DFT results

Y₂SiO₅ (yttrium orthosilicate) (Pnma) by DFT-r2SCAN => magnetization M 0.00 μB/atom
Ca2Pb2ZrTi3O12 (P1), (110) surface by DFT-r2SCAN => specific surface energy 0.99 J m⁻²
Rb2LiAlF6 (Fm-3m) by DFT-HSE06 => calculated Eg (direct) 9.95 eV
NaPb₄LaSe₆ (100) (I4₁/amd) by DFT-r2SCAN => ionization energy 4.68 eV
Hg2Cd2ZnTe5 (I-4m2), (118) surface by r2SCAN+rVV10 => specific surface energy 0.37 J m⁻²
Sr₂Pb₃Si₃O₁₁ (101̄0) (P6̄) by DFT-r2SCAN => specific surface energy 0.76 J m⁻²
Tl₃MoF₆ (P2₁/c) by r2SCAN+U => formation energy from the elements -2.31 eV per atom
V4Be2C5 (P-3m1) by DFT-r2SCAN => α²F-weighted log-average phonon energy from r2SCAN 29.3 meV, London magnetic penetration depth of the defect-free crystal from r2SCAN 67 nm, clean-limit coherence length (r2SCAN) 89 nm, superconducting gap variation over the Fermi surface (r2SCAN) 57 %, λ⟨ω²⟩ (r2SCAN) 862 meV², superconducting thermodynamic critical field Bc at T = 0 K 43 mT
FeNi₂Pt (P4/mmm) by DFT-r2SCAN => average volume per atom 12.2 Å^3/atom
K₂NaSbSeS₃ (P2₁) by r2SCAN+rVV10 => formation energy from the elements -1.03 eV per atom
Zr₂P₄O₁₃S (001) (C2) by r2SCAN+rVV10 (remark: may be polar) => specific surface energy 0.48 J m⁻²
Y2GaSi2 (Immm) by DFT-r2SCAN => average volume per atom 20.5 Å^3/atom
MgInGaTe2Se2 (C2) by DFT-r2SCAN => average volume per atom 30.6 Å^3/atom
GdBiFe₂O₆ (Pmn2₁) by DFT-r2SCAN => density 8.13 g/cc, cohesive energy per atom 5.37 eV per atom
K₅Fe₈Te₁₀ (I4/m) by DFT-r2SCAN => density 4.87 g/cc, signed distance to the hull of all other phases (positive above) 3 meV/atom, cohesive energy per atom 3.34 eV per atom
SiO₂ (silica) (Fdd2) by DFT-r2SCAN => highest Γ-point phonon frequency without LO–TO splitting 1278 cm⁻¹, strength of the most intense infrared absorption line from 770 to 1250 cm⁻¹, normalised to the whole-spectrum total 20 %, integrated intensity of the strongest infrared band in the 770–1250 cm⁻¹ region 519 km/mol per formula unit, volume-normalised total infrared band strength in the range 770–1250 cm⁻¹ 55.90 km/mol per Å³, wavenumber of the most intense infrared band in the 770–1250 cm⁻¹ region 1075 cm⁻¹ [measured: SiO2 (P42/mnm): highest zone-centre phonon 966.2 cm⁻¹ (Raman)]
KUS₃ (Pnma) by DFT-r2SCAN => calculated VBM–CBM gap 1.03 eV
Mn₃Pt (101̄2) (P6₃/mmc) by DFT-r2SCAN => specific surface energy 1.74 J m⁻²
ThSi2-type barium digermanide by DFT-r2SCAN => formation energy from the elements -0.58 eV per atom
Tm₂NiGe₆ (Cmce) by DFT-r2SCAN => average volume per atom 18.4 Å^3/atom
BaLaO2 (R-3m) by r2SCAN, with independent particles => extinction coefficient k of the film at 193 nm 0.74, film RI at 193 nm 2.38, layer thickness d (OD = 3, λ = 193 nm) 140 nm
Zn₂I₅Cl (C2) by HSE06, on the structure from r2SCANh, of the electrons alone, at long wavelengths => HSE06 refractive index 2.008, HSE06-calculated refractive-index anisotropy Δn 0.617
CsKIn₂Sb₈ (001) (C2) by r2SCAN+rVV10 (remark: may be polar) => specific surface energy 0.44 J m⁻²
monoclinic barium carbonate by DFT-HSE06 => magnetization M 0.00 μB/atom
V₄NiB₄ (Immm) by DFT-r2SCAN => bulk modulus B0 273 GPa
ZrTaAsS (P3m1), (10-12) surface by r2SCAN+rVV10 => specific surface energy 1.98 J m⁻²
MgMnO₃ (Pnma) by r2SCAN+U => formation energy from the elements -2.32 eV per atom
Ca₂PbO₄ (calcium plumbate) (P6̄2m), (101̄0)-oriented surface by DFT-r2SCAN => ionization energy 6.11 eV
GdFe3O6 (P21/c) by DFT-r2SCAN => largest atomic magnetic moment 6.85 Bohr magnetons, magnetization 0.00 T, energy change from FM to the most stable non-FM ordering -127 meV per magnetic atom
Bi₃RuO₇ (P1̄), gap: HSE06, wavelength: 193, thickness: 500 by r2SCAN with independent particles and HSE06's gap, at long wavelengths => independent-particle refractive index in the long-wavelength limit 2.89, zero-frequency birefringence at the independent-particle level 0.298
FeSn₂SbO₈ (Immm) by r2SCAN+U => formation energy from the elements -1.82 eV per atom
HgCdSb2 (P212121) by r2SCAN+rVV10 => bulk modulus B0 45 GPa